{"formula": "AlBN2", "sg": "P3m1", "case": "Ge dopant on an Al site, 1 out of 9", "xc": "DFT-PBEsol", "ΔE_sub [eV]": 4.80}
{"formula": "Zn2SSe", "sg": "R3m", "case": "(11-20) surface, 5.9 Å film", "xc": "DFT-PBE", "electron affinity [eV]": 3.72}
{"formula": "ordered SnTe0.5Se0.5", "case": "2D slab", "xc": "DFT-PBE", "electron affinity [eV]": 3.40}
{"formula": "W4S3O5", "sg": "Cm", "case": "2D slab, 1L", "xc": "r²SCAN+rVV10", "remark": "doubtful", "electron affinity [eV]": 3.93}
{"formula": "TiTaCoAl3", "sg": "Amm2", "case": "(010) surface, 7.3 Å film", "xc": "MACE-MPA-0 (machine-learned potential)", "surface energy γ [J m⁻²]": 1.82}
{"formula": "ordered In0.5Ga0.5As", "sg": "P3m1", "case": "(11-20) face, 6.3 Å thick layer", "xc": "MACE-MPA-0 (machine-learned potential)", "surface energy γ [J m⁻²]": 0.42}
{"formula": "MgZnSSe", "sg": "P3m1", "case": "(11-20) surface, 4.0 Å film", "xc": "DFT-r2SCAN", "calculated bandgap [eV]": 3.54}
{"formula": "δ1-molybdenum mononitride", "case": "(11-20) face, 7.1 Å thick layer", "xc": "PET-OMAD-S (machine-learned potential)", "surface energy γ [J m⁻²]": 2.10}
{"formula": "AlN", "sg": "Fm-3m", "case": "C substituting for N, 3.7% C", "xc": "DFT-PBEsol", "remark": "doubtful: the moment doesn't fit the electron count, so bands are partly filled on this k-mesh", "calculated widest gap in the density of states around EF [eV]": 4.093, "calculated energy of the lowest unoccupied state relative to the highest occupied state [eV]": 0.000, "experimental value": "undoped AlN (P63mc): band gap = 6.02 eV (298 K, direct)"}
{"formula": "Nb2WCN2", "sg": "P3m1", "xc": "DFT-r2SCAN", "remark": "doubtful: it includes the strain energy of another functional's geometry", "formation energy [eV per atom]": -0.89}
{"formula": "TiN", "sg": "I4/mmm", "case": "neutral Ti vacancy, under +3.6% of biaxial strain in the (001) plane, 32-atom cell, Ti-rich", "xc": "PET-OMat-S (machine-learned potential)", "formation energy E_f [eV]": 3.55}
{"formula": "NiCuAl", "sg": "P3m1", "case": "neutral N at an interstitial site, 27-site supercell", "xc": "DFT-r2SCAN", "greatest distance moved by any host atom [Å]": 0.142}
{"formula": "ordered Mg0.2Zn0.8O", "sg": "Imm2", "xc": "rev-vdW-DF2+U", "calculated widest gap in the density of states around EF [eV]": 1.671, "calculated energy of the lowest unoccupied state relative to the highest occupied state [eV]": 1.671, "experimental value": "Mg0.2Zn0.8O (wurtzite, P63mc): band gap = 3.58 eV (film, 300 K, UV-Vis transmittance and reflectance)"}
{"formula": "rutile MgF2", "sg": "P42/mnm", "case": "neutral Mg vacancy, under +1.5% of biaxial strain in the (001) plane, 24-atom cell", "xc": "PBE+D3", "net μ_spin per cell [Bohr magnetons]": 2, "largest single-site spin moment (m_max) [Bohr magnetons]": 0.292}
{"formula": "PbAl2HfO6", "sg": "P-3m1", "case": "(11-20) face, 3.5 Å thick layer", "xc": "DFT (LDA)", "remark": "doubtful: it includes the strain energy of another functional's geometry", "surface energy γ [J m⁻²]": 0.68}
{"formula": "RuCoAl2", "sg": "P4/mmm", "case": "(110) face, 8.2 Å thick layer", "xc": "RPBE", "remark": "doubtful: it includes the strain energy of another functional's geometry", "surface energy γ [J m⁻²]": 2.00}
{"formula": "GeSi3C3Sn", "sg": "P3m1", "case": "neutral Si-site vacancy (site 1 of 3), pure-element reservoirs, 32-atom supercell", "xc": "SevenNet-0 (machine-learned potential)", "formation energy E_f [eV]": 5.59}
{"formula": "CuInSSe", "sg": "P3m1", "case": "(11-20) surface, 6.0 Å film", "xc": "WC", "valence band maximum below the vacuum level [eV]": 5.11}
{"formula": "Sr4Ti2TaNbO12", "sg": "I4/mmm", "xc": "DFT-PBEsol", "remark": "doubtful: the cell and its end members may not have kept one structure", "mixing enthalpy with respect to P4/mmm Sr2TiNbO6 and P4/mmm Sr2TiTaO6 [meV atom⁻¹]": -0.777}
{"formula": "La6TiVO12", "sg": "P-62m", "xc": "DFT-r2SCAN", "formation energy [eV per atom]": -3.36}
{"formula": "CaFe2P2", "case": "(101)-cut slab, approximately 7 Å thick", "xc": "DFT-r2SCAN", "remark": "doubtful", "calculated bandgap [eV]": 0.00}
{"formula": "InAlO3", "sg": "R32", "xc": "DFT (LDA)", "electron effective mass m* [mₑ]": 0.25}
{"formula": "Sb2Se2Te", "sg": "R3m", "case": "neutral antisite Sb on the Te sublattice, biaxially strained by +2% in the (0001) plane, supercell of 35 atoms, pure-element chemical potentials", "xc": "PET-OMat-S+D3(BJ) (machine-learned potential)", "formation energy E_f [eV]": 0.49}
{"formula": "B2NAs", "sg": "C2/m", "xc": "DFT-PBE", "minimum interatomic distance [Å]": 1.445}
{"formula": "InGa3Se3S", "sg": "P3m1", "xc": "PBE+D3(BJ)", "unit cell dimension a [Å]": 3.796, "unit cell dimension c [Å]": 15.93}
{"formula": "PbSiCS", "sg": "R3m", "xc": "DFT-r2SCAN", "remark": "doubtful: it includes the strain energy of another functional's geometry", "formation energy [eV per atom]": 0.36}
{"formula": "Cu2GaAl2", "sg": "P3m1", "xc": "DFT-PBEsol", "density of states N(E) averaged over approximately EF ± 0.2 eV [states/eV per atom]": 0.317}
{"formula": "InGaAlAs3", "sg": "Imm2", "case": "(010) face, 4.1 Å thick layer", "xc": "DFT-r2SCAN", "mean distance to the closest neighbouring atom [Å]": 2.430, "film thickness t from the outermost nuclear positions [Å]": 3.098, "minimum interatomic distance [Å]": 2.384}
{"formula": "EuPtAlGa2", "sg": "C2", "xc": "MACE-MPA-0 (machine-learned potential)", "mixing enthalpy with respect to I4mm EuPtGa3 and I4mm EuPtAl3 [meV atom⁻¹]": -24.36}
{"formula": "alpha-quartz silicon(IV) oxide", "sg": "P3121", "case": "(0001) face, 7.4 Å thick layer", "xc": "DFT-PBE", "mean distance to the closest neighbouring atom [Å]": 1.601, "film thickness t from the outermost nuclear positions [Å]": 6.688, "minimum interatomic distance [Å]": 1.532}
{"formula": "CuPt-ordered GaAlAs2", "sg": "R3m", "case": "(11-20) surface, 8.0 Å film", "xc": "DFT (LDA)", "calculated bandgap [eV]": 0.98}
{"formula": "CsRbTeBr6", "sg": "F-43m", "xc": "PET-OMAD-S (machine-learned potential)", "G_Hill [GPa]": 4.81, "Young's modulus (Voigt–Reuss–Hill average) [GPa]": 12.78, "maximum zone-centre phonon frequency ω_max of the modelled cell [cm^-1]": 194.3, "mixing enthalpy with respect to Fm-3m Rb2TeBr6 and Fm-3m Cs2TeBr6 [meV atom⁻¹]": 0.758, "Hill-averaged Poisson ratio": 0.329, "polycrystalline longitudinal elastic wave velocity vl [km/s]": 2.077}